Simulation summary

When TiWTe8 (P422) (+2.4% biaxial strain in the (001) plane, other dimensions held) is calculated with GGA-PBEsol, the theoretical VBM–CBM gap is 0.00 eV.

We ran GGA-PBEsol on BAlNP (R3m) (+2% biaxial strain in the (0001) plane, other dimensions held) (remark: without LO-TO splitting) and found that its maximum zone-center phonon frequency (no LO-TO splitting) is 837 cm-1.

We ran PET-MAD-S 1.6 (machine-learned potential) on Al3As2Sb (P3m1) (+1.5% uniaxial strain along [0001]) and found that its atomic volume is 25.3 Å³/atom.

When Ti2Si3C5 (R3m) (+3% biaxial strain in the (0001) plane) is calculated with MACE-MPA-0 (machine-learned potential), the atomic volume is 12.1 Å³/atom.

We ran GGA-PBE on Zn2InGaAl2O8 (Pm) and found that its density is 5.337 g/cm^3, its average nearest-neighbor distance is 1.945 angstrom, its a-axis lattice constant is 5.580 angstrom, its lattice parameter b is 3.217 angstrom, its unit-cell parameter c is 8.810 angstrom and its angle between the a and c axes of the conventional cell is 101.9 degrees.

When Ge3SiO8 (C2/m) (-2.4% uniaxial strain along [001], other dimensions held) is calculated with GLLB-SC, the CBM effective mass is 0.35 m₀.

When ordered Ti0.5Zr0.5S2 (P3m1) (-1.5% uniaxial strain along [11-20]) is calculated with PBE+D3(BJ) (remark: doubtful: the gap is so narrow that the bands may be inverted), the harmonic mean of the directional hole effective masses is 0.328 m₀.

When sodium octafluoroprotactinate (I4/mmm) (-1.2% uniaxial strain along [001]) is calculated with r²SCAN, the atomic volume is 13.2 Å³/atom. In the lab, unstrained Na3PaF8 (I4/mmm) shows a volume of 13.38 Å³/atom (100 K, diffraction).

When Ga2AlAs2Sb (Imm2) (-1.5% uniaxial strain along [100]) is calculated with LDA, the atomic volume is 24.0 Å³/atom.

We ran GGA-PBE on tetragonal Tl2201 (+1.5% biaxial strain in the (100) plane) and found that its atomic volume is 16.8 Å³/atom. As measured, unstrained Tl2Ba2CuO6 (Cmce) has a volume of 15.87 Å³/atom (diffraction).

When MnNiF4 (Cmmm) (+2% biaxial strain in the (001) plane, other dimensions held) is calculated with GGA-PBEsol, the average nearest-neighbor distance is 2.051 angstrom, the distance from nickel to the closest atom in its first coordination shell is 2.039 angstrom and the distance from Ni to its farthest first-shell neighbor is 2.046 angstrom.

We ran GGA-PBEsol on ZrSnO4 (I-4m2) and found that its static relative permittivity is 11.4.

When In2Ga2P3Sb (Pm) (on the lattice of In2Ga2As3Sb) is calculated with GGA-PBE, the average nearest-neighbor distance is 2.565 angstrom and the mean distance between the phosphorus site and the 4 closest atoms is 2.590 angstrom.

When titania (P42/nmc) is calculated with PW91, the theoretical VBM–CBM gap is 2.44 eV. Experimentally, TiO2 (I41/amd) has a band gap of 3.4 eV.

When HfV2O6 (C222) is calculated with r²SCAN, the density of states N(E) averaged over approximately EF ± 0.2 eV is 0.179 states/eV per atom, the spin polarization around the Fermi energy is 100 % and the max. atomic spin moment ms is 0.999 Bohr magnetons.

When WSbO5 (Pnma) is calculated with GGA-PBEsol, the density is 5.476 g/cm^3, the average nearest-neighbor distance is 1.910 angstrom, the a-axis lattice constant is 11.05 angstrom, the lattice parameter b is 5.612 angstrom, the unit-cell parameter c is 7.538 angstrom and the mean distance between the antimony site and the 4 closest atoms is 1.957 angstrom.

We ran PBEsol+U on chromium orthovanadate (P-421m) (+1.2% biaxial strain in the (100) plane) and found that its max. atomic spin moment ms is 2.799 Bohr magnetons. Measurements on unstrained CrVO4 (CrVO4 type, Cmcm) find an ordered moment of 2.1 μB (for Cr, neutron diffraction).

When L12 Pd3Fe is calculated with PW91, the magnetic moment is 1.06 μB/atom. Experimentally, it has a saturation moment per atom of 1.1 μB (magnetic induction).

We ran GGA-PBE on an ultrathin sheet of NiPtO4 and found that its ionization energy is 7.31 eV.

When cubic aluminium phosphide is calculated with GGA-PBE, the a-axis lattice constant is 5.511 angstrom, the density is 2.299 g/cm^3, the average nearest-neighbor distance is 2.387 angstrom and the minimum nearest-neighbour distance for Al is 2.387 angstrom. When it is measured, a = 5.451 Å (sphalerite, 298 K) and the density is 2.401 g/cm³ (zincblende).

When ZnCr2Se4 (Fd-3m) is calculated with SevenNet-l3i5 (machine-learned potential), the atomic volume is 21.3 Å³/atom.

We ran GGA-PBEsol on lanthanum yttriate (R-3c) (at 3 GPa) and found that its atomic volume is 14.8 Å³/atom.

When NbP (P63/mmc) is calculated with GGA-PBE, the density of states N(E) averaged over approximately EF ± 0.2 eV is 0.664 states/eV per atom, the mean Fermi speed is 3.558 10⁵ m/s, the isotropic shear modulus μ (Hill approximation) is 63.90 GPa, the E_Hill is 170.6 GPa, the C11 is 239.6 GPa and the C12 is 124.9 GPa.

When GeSi3O8 (P3m1) is calculated with GGA-PBE, the E_form is -2.46 eV/atom.

We ran GGA-PBEsol on MnS (Cmc21) and found that its magnetic moment is 0.00 μB/atom.

When AlInGa2O6 (P-3m1) (+0.75% biaxial strain in the (10-10) plane) is calculated with GGA-PBEsol, the CBM effective mass is 0.22 m₀.

We ran GFN1-xTB (tight binding) on SnSi3 (P-4m2) (+2.25% uniaxial strain along [110]) and found that its energy difference ΔE with respect to the unstrained lattice is 2.525 meV/atom and its axial stress under uniaxial loading (tensile positive) is 1.503 GPa.

When PbSn4S5 (I4/mmm) is calculated with PET-MAD-S 1.6 (machine-learned potential), the atomic volume is 25.2 Å³/atom.

We ran GGA-PBE on HGaO2 (Pnnm) and found that its atomic volume is 8.0 Å³/atom. In the lab, HGaO2 (Pnma) shows a volume of 8.22 Å³/atom (293 K, diffraction).

We ran PET-OMAD-S (machine-learned potential) on Ti6InPb (P-6m2) (remark: without LO-TO splitting) and found that its maximum zone-center phonon frequency (no LO-TO splitting) is 260 cm-1.

When ordered Al0.75Ga0.25P (P-43m) is calculated with GGA-PBE, the E_form is -0.58 eV/atom.

When BaPbSn2O6 (Amm2) is calculated with GW (G0W0 from PBE), the theoretical VBM–CBM gap is 1.69 eV.